DFT results

* C₁₀F₈ in P2₁/c, at a pressure of 1 GPa: HSE06+D3 volume 11.6 Å³/atom; vs experimental value: C10F8 (P21/c) at ambient pressure: volume = 11.76 Å³/atom (100 K, diffraction)